With r2SCAN+SOC, we obtain for Zr4Ga3Al (space group Pmm2) a cell volume per atom of 19.4 Å^3/atom.

Measurements on SnO (P4/nmm) find a band gap of 0.7 eV. With DSH, we obtain for SnO (space group Pca21) a computed band gap of 2.45 eV.

Calculations on RhGa2Al6 (space group P-62m) with PET-OMat-S (machine-learned potential) yield an enthalpy of formation of -0.27 eV per atom.

Calculations on Ba4SnGeBi4 (space group #8) with r2SCAN yield an a of 13.20 angstrom, a unit-cell edge length b of 4.724 angstrom, a unit cell dimension c of 13.44 angstrom, a crystallographic density D_x of 6.752 g/cm^3, a mean nearest-neighbour (NN) spacing of 3.123 angstrom and a conventional unit cell angle β of 112.2 deg.

Calculations on CaCuO2 (calcium copper oxide) (space group #65) (-3% biaxial strain in the (010) plane) with MACE-MPA-0 (machine-learned potential) yield a cell volume per atom of 11.5 Å^3/atom.

With HSE06+D3(BJ), we obtain for MnC2N2S2 (space group #12) (spins up-up-down) a magnetic moment per atom of 0.24 μB/atom.

With PBEsol, we obtain for anti-K2NiF4-type Ca4Bi2O an enthalpy of formation of -1.57 eV per atom.

With PBEsol, we obtain for Ru2NiSi2 (ruthenium nickel silicide) (space group #107) an enthalpy of formation of -0.52 eV per atom.